Computed values

- ThMoB$_{4}$ in #65: GGA-PBEsol net magnetization 0.00 μ_B/atom
- Gd$_{2}$MoO$_{4}$N in #12: GGA-PBE calculated VBM–CBM gap 0.38 eV
- MoI$_{3}$ (molybdenum(III) iodide) in #148: r2SCAN+U+rVV10 calculated VBM–CBM gap 2.19 eV
- AcSbO in #129, spin-paired calculation: r²SCAN density ρ 8.47 g/cm^3, energy of cohesion 5.09 eV/atom, total DOS at the Fermi energy 0.088 per eV per atom
- K$_{2}$InIO$_{6}$ in #146: GGA-PBE density ρ 4.18 g/cm^3, formation energy ΔE$_{cp}$ relative to the most competing phases -5 meV atom⁻¹, energy of cohesion 3.54 eV/atom
- Be(BF$_{4}$)$_{2}$ (beryllium tetrafluoroborate) in #130: HSE calculated VBM–CBM gap 10.85 eV
- MoO(PO4) in Cc: r2SCAN+U volume 12.4 Å3/atom [expt.: volume 12.23 Å³/atom (300 K, diffraction)]
- Ta$_{2}$O$_{4}$TeI in #8: r²SCAN calculated VBM–CBM gap 0.00 eV